{"compound": "monoclinic Hg2BeTe3", "space_group": "Cc, no. 9", "method": "r2SCANh", "calculated minimum direct band gap [eV]": 1.20, "mass density [g/cm³]": 7.27}
{"compound": "rhombohedral BaSn(BO3)2", "space_group": "R-3, no. 148", "method": "HSE06", "calculated minimum direct band gap [eV]": 6.02, "calculated band-gap energy (incl. SOC) [eV]": 5.73, "mass density [g/cm³]": 4.81, "formation energy with respect to competing phases [meV per atom]": -17}
{"compound": "tetragonal FeAl3", "space_group": "P4_2/mnm, no. 136", "method": "HSE06", "calculated minimum direct band gap [eV]": 1.40}
{"compound": "triclinic Gd3CuO6", "space_group": "P-1, no. 2", "method": "r2SCAN+U", "calculated minimum direct band gap [eV]": 1.20, "calculated band-gap energy (incl. SOC) [eV]": 0.87}
{"compound": "tetragonal ZnSb2O6", "space_group": "P4_2/mnm, no. 136", "method": "HSE06", "calculated minimum direct band gap [eV]": 2.77, "calculated band-gap energy (incl. SOC) [eV]": 2.77, "measured": "band gap 3.31 eV (single crystal, 295 K, UV-vis absorption edge), band gap 3.35 eV (powder, UV-vis diffuse reflectance)"}
{"compound": "monoclinic GeSi2S6", "space_group": "C2/c, no. 15", "method": "HSE06", "calculated minimum direct band gap [eV]": 2.80}
{"compound": "rhombohedral MgSb2Se4", "space_group": "R-3m, no. 166", "method": "HSE06", "calculated minimum direct band gap [eV]": 0.76}
{"compound": "CaPo", "space_group": "Fm-3m", "method": "HSE06", "calculated minimum direct band gap [eV]": 2.48}